Simulation summary

monoclinic Sc2GaBN4 (Pm), same cell size and shape as GaAl2BN4 by r²SCAN => mean electron mass 0.60 electron masses
CdHgTe2 (P3m1) by Stillinger-Weber (force field) => shear modulus (Hill average) 17.09 GPa, Young's modulus (Hill average) 45.20 GPa, elastic constant C11 66.61 GPa, elastic constant C12 31.93 GPa, elastic constant C13 28.80 GPa, elastic constant C33 69.60 GPa
trigonal ordered Cd0.5Hg0.5S (P3m1) by PBEsol => energy of formation -0.39 eV per atom
YScSi2O7 (C2), +2% uniaxial strain along [100] by PBEsol => longest distance from Sc to its first shell of neighbours 2.135 Å, mean transverse strain -0.695 %
Nb4VN5 (I4/mmm) by MACE-MPA-0 (machine-learned potential) => lowest optical phonon at the zone centre (negative if imaginary) -77.87 cm⁻¹
trigonal ordered Mg0.5Zn0.5O (P3m1) by PBEsol => energy of formation -2.06 eV per atom
tetragonal Rb2Mg2SbBi (P4mm), [001] axis strained uniaxially by +1% by PET-MAD-S 1.6 (machine-learned potential) => lowest optical phonon at the zone centre (negative if imaginary) 59.56 cm⁻¹
wurtzite indium nitride (P6_3mc) by TPSS => volume 16.0 Å³ per atom [experimental value: volume = 15.39 Å³/atom (diffraction)]
tetragonal PdCo2 (P4/mmm) by PBEsol => volume 15.3 Å³ per atom
monoclinic ordered In0.5Ga0.5AlO3 (Cm) by PBE => mean electron mass 0.27 electron masses
monoclinic AlCuK4F8 (C2/m), (001) biaxial strain, ε = -2% by PBEsol => longest distance from K to its first shell of neighbours 3.353 Å, strain normal to the (001) plane 1.911 %
hexagonal MoW2C3 (P-6m2), [11-20] axis strained uniaxially by +2% by r²SCAN => lattice constant c 8.482 Å, density 13.10 g/cm³, mean distance to the nearest neighbour 2.196 Å, shortest distance from Mo to its first shell of neighbours 2.196 Å, longest distance from Mo to its first shell of neighbours 2.212 Å, mean transverse strain -0.414 %
hexagonal YAlO3 (P63/mmc) by HSE06@PBE => theoretical smallest direct gap 5.778 eV
trigonal Hf3CN2 (P-3m1) by PBE => density of states within about 0.2 eV of the Fermi level 0.271 states/eV per atom
orthorhombic GeSi2 (Imm2) by GW (G0W0 from PBE) => theoretical band gap 0.99 eV
InAlAsSb (P3m1), +1% uniaxial strain along [11-20] by PBEsol => energy relative to the unstrained cell 0.599 meV/atom, uniaxial stress, positive in tension 0.646 GPa
Au3Cu3Sn2 (Pmm2) by MACE-MPA-0 (machine-learned potential) => energy of formation 0.00 eV per atom
monoclinic ordered AlP0.5As0.5 (Cm), (001) biaxial strain, ε = -0.8% by PBE => longest distance from P to its first shell of neighbours 2.403 Å, strain normal to the (001) plane 0.413 %
monoclinic Mo7Ta (P2/m) by PET-OMat-S (machine-learned potential) => shear modulus (Hill average) 104.1 GPa, Young's modulus (Hill average) 273.1 GPa
VSn2S4Se2 (P3m1) by PBE+D3(BJ) => volume 21.6 Å³ per atom
cubic MnMg7 (Fm-3m), same cell size and shape as Mg7Ti by r²SCAN+rVV10 => net moment 0.53 μB per atom
tetragonal sodium thiophosphate (P-42_1c), pressure: 6 GPa by LDA => static permittivity 8.1
orthorhombic FeSnH2 (Cmmm), same cell size and shape as TiFeH2 by PBEsol (remark: doubtful) => mean distance to the nearest neighbour 1.798 Å, mean distance from the Sn site to its 7 nearest neighbours 2.038 Å
Al4P3As (R3m), +1% uniaxial strain along [11-20] by PET-OMAD-S+D3(BJ) (machine-learned potential) => volume 20.6 Å³ per atom
tetragonal AlNaTe2 (I4/mcm) by PBEsol => mean electron mass 0.28 electron masses
tetragonal RhCo (P4/mmm), pressure: 6 GPa by CHGNet 0.3.0 (machine-learned potential) => volume 12.2 Å³ per atom
InTaO2 (R-3m) by PBEsol => lattice constant a 2.995 Å, lattice constant c 23.34 Å, density 9.006 g/cm³, mean distance to the nearest neighbour 2.323 Å, shortest distance from In to its first shell of neighbours 2.995 Å, longest distance from In to its first shell of neighbours 3.207 Å
cubic NbNa3S4 (P-43m) by PBEsol (remark: doubtful) => hole mass (harmonic mean over directions) 4.306 m_e
orthorhombic lithium metasilicate (Cmc2_1), under biaxial strain of -3.6% in the (001) plane, other dimensions fixed by PET-MAD-S 1.6+D3(BJ) (machine-learned potential) => energy relative to the unstrained cell 18.33 meV/atom, mean in-plane stress, positive in tension -9.256 GPa
tetragonal cobalt(II) iodide (P4/mmm) by PBE+D3(BJ) (remark: not the ground state; doubtful) => volume 35.8 Å³ per atom
tetragonal AlTlAs2 (P4/mmm), pressure: 3 GPa by PBEsol (remark: doubtful) => density of states within about 0.2 eV of the Fermi level 0.363 states/eV per atom
orthorhombic PdPtSi2 (Pmc2_1) by SevenNet-0 (machine-learned potential) => volume 15.3 Å³ per atom